| crystal | symmetry | case | measured | method | remark | result |
|---|---|---|---|---|---|---|
| TlAlO2 | Fd-3m | in the unit cell of CsAlO2 | - | r²SCAN | - | calculated min. direct gap 2.725 eV |
| In2YAlN4 | Pm | - | - | PET-OMat-S (machine-learned potential) | - | heat of formation -0.62 eV/atom |
| Na2CuCl3 | P-3m1 | P = 12 GPa | - | WC | - | mean atomic volume 16.1 A^3/atom |
| GaAl2N3 | Cm | - | GaAl2N3 (alloy, P63mc): band gap = 4.87 eV (film, optical transmittance and reflectance) | PBEsol | - | calculated energy band gap 3.15 eV |
| ordered ZnSe0.5Te0.5 | Pm | - | - | PBEsol | - | electron band mass 0.09 m_0 |
| hexagonal-diamond Ge | - | under uniaxial strain of -2.25% in the [11-20] direction, other dimensions fixed | - | PET-OMAD-S (machine-learned potential) | - | strain energy 4.837 meV/atom; uniaxial stress (tension positive) -3.067 GPa |
| ordered Sn0.5Si0.5C | P3m1 | (0001) in-plane biaxial strain of +2.4% | - | PBE | - | a 3.429 Å; c-axis length 16.42 Å; mass per unit volume 5.090 g/cm³; average nearest-neighbor distance 2.009 Å; distance from silicon to the closest atom in its first coordination shell 1.870 Å; longest Si bond length in the first coordination shell 2.065 Å |
| SrAl2HfO6 | Imm2 | - | - | PBE | doubtful | harmonic mean of the directional hole effective masses 1.248 m_0 |
| Al2SbBi | R3m | - | - | HSE06 | - | calculated min. direct gap 1.168 eV |
| CaH2O2 | P-3m1 | - | - | LDA | - | calculated energy band gap 4.05 eV |
| W5S6Se4 | Cm | -2.4% biaxial strain in the (001) plane | - | r2SCAN+D3(BJ) | - | longest W bond length in the first coordination shell 2.544 Å; perpendicular strain ε_⊥ along the (001) normal 1.809 % |
| HfSSe | - | 2D sheet, uniaxially strained by -0.8% along a shortest lattice vector | - | HSE06 | - | calculated energy band gap 1.30 eV |
| ordered EuTe0.5Se0.5 | R-3m | - | - | PBE | doubtful | density of states N(E) averaged over approximately E_F ± 0.2 eV 0.630 states/eV per atom; electron spin polarization in an energy window around E_F 85.95 % |
| ZnSiO3 | Imm2 | uniaxially strained by -2% along [010] | - | PET-OMAD-S (machine-learned potential) | - | strain energy 3.358 meV/atom; uniaxial stress (tension positive) -6.156 GPa |
| SiCO4 | Cc | - | - | RPBE | - | heat of formation -1.55 eV/atom |
| D03 Fe3Ga | - | - | - | PET-OMat-S (machine-learned potential) | without LO-TO splitting | highest Γ-point phonon frequency 267 1/cm |
| Hg4SSeTe2 | P-42m | - | - | PET-OMat-S (machine-learned potential) | - | mean atomic volume 32.8 A^3/atom |
| fergusonite LuTaO4 | C2/c | (010) in-plane biaxial strain of -0.5% | unstrained LuTaO4 (phase not stated): density = 9.75 g/cm³ | PBE | - | a 6.905 Å; lattice parameter b 10.92 Å; c-axis length 5.024 Å; mass per unit volume 9.761 g/cm³; average nearest-neighbor distance 1.964 Å; distance from lutetium to the closest atom in its first coordination shell 2.237 Å |
| InPd2BiSb2 | R3m | - | - | PET-OMat-S (machine-learned potential) | without LO-TO splitting | highest Γ-point phonon frequency 134 1/cm |
| ZrFe6Ge6 | P6/mmm | (11-20) in-plane biaxial strain of +1.2% | - | r²SCAN | - | calculated energy band gap 0.00 eV |
| HfZrSe4 | C2/m | +1.5% biaxial strain in the (100) plane, other dimensions held | - | r2SCAN+rVV10 | - | strain energy 5.071 meV/atom; direction-averaged in-plane stress σ_ip (positive for tension) 2.069 GPa |
| AlB2-type TaB2 | P6/mmm | - | formation enthalpy = -209.2 kJ/mol, or -0.72274 eV/atom (298 K) | r²SCAN | - | heat of formation -0.66 eV/atom |
| Zr2InTe3 | P-3m1 | - | - | PBEsol | - | density of states N(E) averaged over approximately E_F ± 0.2 eV 0.486 states/eV per atom |
| YSi3 | Pm-3m | P = 10 GPa | - | r2SCAN+SOC | - | calculated energy band gap 0.00 eV |